We ran HSE06 hybrid DFT on Bi3O4I (P4/mmm) and found that its computed smallest direct gap is 2.623 eV.

When Cs2AuH5 (I4mm) is calculated with RPA@r²SCAN, the formation energy is -0.1 eV per atom.

When PtAl (P3m1) is calculated with r2SCAN meta-GGA, the density is 12.17 g/cm³, the mean distance to the nearest neighbour is 2.543 Å, the lattice constant a is 2.918 Å, the lattice constant c is 12.33 Å and the mean distance from the Pt site to its 12 nearest neighbours is 2.800 Å. In the lab, PtAl (P213) shows a density of 12.8 g/cm³ (X-ray).

We ran PBEsol+DMFT on Ba3CuAg2O6 (C2/m) and found that its largest lasting moment of a d shell in the paramagnet is 0.013 μB, its largest instantaneous moment of a d shell is 0.423 μB and its mass enhancement of the quasiparticles is 1.002.

When Ca3SiO (Imma) (-2% biaxial strain in the (001) plane) is calculated with DFT (PBEsol), the volume is 20 Å³ per atom. When unstrained Ca3SiO (Pnma) is measured, the volume is 20.98 Å³/atom (diffraction).

We ran HSE06 hybrid DFT on RhF3 (R-3c) and found that its computed band gap is 3.1 eV.

We ran r²SCAN+rVV10 on LaInC (P4/nmm) (remark: doubtful) and found that its density of states within about 0.2 eV of the Fermi level is 0.501 states/eV per atom.

When Hf2Mo2C3N (Pmmm) is calculated with LDA (VWN), the density of states within about 0.2 eV of the Fermi level is 0.478 states/eV per atom.

We ran SevenNet-l3i5 (machine-learned potential) on Ca3Y2ScPt6 (C2) and found that its volume is 22 Å³ per atom.

When CdAl2S4 (P-42m) is calculated with MACE-MPA-0 (machine-learned potential), the formation energy is -1.0 eV per atom.

We ran r²SCAN+D4 on AuBeAs (P6_3mc) and found that its volume is 17 Å³ per atom.

We ran r²SCAN+rVV10 on AcHgO6I (P312) (+1% biaxial strain in the (10-10) plane) and found that its computed smallest direct gap is 2.082 eV.